formula; space group; system; functional; atomic volume [Å^3/atom]; measured
rhombohedral Sr2AsBr; R-3m, no. 166; (0001)-plane biaxial strain: +3.6%; mBEEF; 35; -
monoclinic BaSr3Au4Sb4; C2/m, no. 12; -; HSE06; 29; -
rhombohedral Cs3PS3; R3m, no. 160; -; PBEsol; 33; -
trigonal Sr3S2Te; P-3m1, no. 164; -; PET-OMAD-S+D3(BJ) (machine-learned potential); 28; -
tetragonal Au2InPd2Sb; P-4m2, no. 115; -; r2SCAN; 21; -
r-BN; R3m; at 1 GPa; r²SCAN+rVV10; 9; BN (F-43m) at ambient pressure: volume = 5.91 Å³/atom (diffraction)
Ag2GaBS4; I-4; -; r2SCAN; 19; -
triclinic Cs2Sb2STe2Se; P1, no. 1; -; AM05; 44; -
tetragonal MgMo2Au3; P4/mmm, no. 123; -; PBEsol; 16; -
orthorhombic ZrAuCu2; Pmm2, no. 25; -; r2SCAN; 16; -
Rb2SrMgSb2; P-4m2; -; r2SCAN; 40; -
Sn2SiGe3; Imm2; -; PBEsol; 26; -
tetragonal MnGaGe; P4/nmm, no. 129; (100)-plane biaxial strain: -1.2%; PBEsol; 14; -
tetragonal Hg3ZnSe4; I-42m, no. 121; -; sX-LDA; 27; -
tetragonal CdZnSi2P4; I-4, no. 82; -; r²SCAN+SOC; 20; -
Nb4Au; Fmmm; -; r2SCAN; 18; -
H4SnP2F2; C2/m; -; r²SCAN+D3(BJ); 14; -
orthorhombic MgNi2As2; Fmmm, no. 69; -; PBEsol; 15; -
tetragonal AuCuGa2Te4; I-42m, no. 121; -; r2SCAN; 29; -
A15 Ti3Ir; Pm-3n, no. 223; (001)-plane biaxial strain: +3.6%; HSE12s; 16; unstrained Ti3Ir (Pm-3n): volume = 15.64 Å³/atom (diffraction)
cubic Li3Sb; -; -; WC; 17; volume = 17.64 Å³/atom (diffraction)
cubic PdNi; Pm-3m, no. 221; -; r2SCAN; 13; -
alpha-As2Te3; C2/m, no. 12; (001)-plane biaxial strain: +2%; HSE06+D3; 29; unstrained As2Te3 (C2/m): volume = 28.35 Å³/atom (300 K, diffraction)
monoclinic Ba2HgSOBr2; Cm, no. 8; -; PBEsol; 30; -